First-principles data

Q: What does r2SCAN give for chromium silicon telluride in R-3 (remark: the magnetic order is undecided)?
A: The magnetic moment is 0.60 μ_B/atom.
In experiments on it, the saturation moment per atom is 0.56 μB (single crystal, 2 K, vibrating sample magnetometry).